Computed values

Formula	Symmetry	Theory	Result	experimental value
tetragonal Pt9 Sc2 V1	P4/mmm	DFT (r2SCAN)	V local moment 1.39 μB	-
triclinic F6 K1 Rb2 V1	P-1	r2SCAN+U	V local moment 1.54 μB	-
Sr3FeRhO6	R-3c	r2SCAN+U	Fe local moment 3.96 μB; Rh local moment 0.06 μB; O local moment 0.11 μB	-
cubic C1 Co3 Mn1	Pm-3m	DFT (r2SCAN)	Mn local moment 3.89 μB; Co local moment 1.28 μB	-
monoclinic Mn1 Te4 Ti1	P2/m	r2SCAN+rVV10	Mn local moment 3.66 μB; Ti local moment 0.14 μB	-
hexagonal Al3 Ir1 Sc2	P63/mmc	DFT (r2SCAN)	Sc local moment 0.10 μB; Ir local moment -0.04 μB	-
Pa3Pu2O9	I-4m2	DFT (r2SCAN)	Pu local moment 4.51 μB	-
orthorhombic Cr5 Rh1	Cmmm	DFT (r2SCAN)	Rh local moment 0.32 μB	-
cubic Cr1 Fe2 Ge1	F-43m	DFT (r2SCAN)	Cr local moment -2.70 μB; Ge local moment 0.06 μB	-
Ce2PH2Cl	P-3m1	DFT (r2SCAN)	Ce local moment 0.92 μB; P local moment -0.04 μB	-
tetragonal Co1 Sb2 Ti5	I4/mcm	DFT (r2SCAN)	Co local moment 0.88 μB	-
rhombohedral Fe8 Ti1 Y3	R3m	DFT (r2SCAN)	Ti local moment -1.65 μB	-
rhombohedral Co7 Hf3 Ni2	R-3m	DFT (r2SCAN)	Ni local moment 0.19 μB	-
cubic Al1 Mn2 V1	Fm-3m	DFT (r2SCAN)	Mn local moment 3.29 μB; V local moment -2.02 μB; Al local moment -0.05 μB	ordered moment = 1.5 μB (L21, for Mn, 298 K, neutron powder diffraction), ordered moment = 0.9 μB (for V, by neutron diffraction)
tetragonal Co1 Ir4 La2 P3	P-4m2	DFT (r2SCAN)	Co local moment 2.06 μB	-
K4U3MoO12	I4/mmm	r2SCAN+U	Mo local moment 1.78 μB	-
RbUV2O8	P-3m1	r2SCAN+U	U local moment 0.89 μB	-
rhombohedral Eu1 O2 Rb1	R-3m	DFT (r2SCAN)	Eu local moment 6.01 μB; O local moment -0.10 μB	-
tetragonal Ge2 Ir1 La1 Ni1	I-4m2	DFT (r2SCAN)	Ni local moment 0.53 μB; Ir local moment 0.20 μB	-
monoclinic Ce2 Rb3 S6 Sc1	C2/m	r2SCAN+rVV10	Ce local moment 0.99 μB	-
NaMgNpBr6	P-31c	r2SCAN+rVV10	Np local moment 3.76 μB	-
C12H16FeN2O8	P-1	r2SCAN+rVV10	Fe local moment 3.59 μB	-
CoRe2O8	P-3m1	r2SCAN+U+rVV10	Co local moment 2.62 μB	-
monoclinic Cr1 F5	C2/c	r2SCAN+U+rVV10	Cr local moment 0.85 μB	-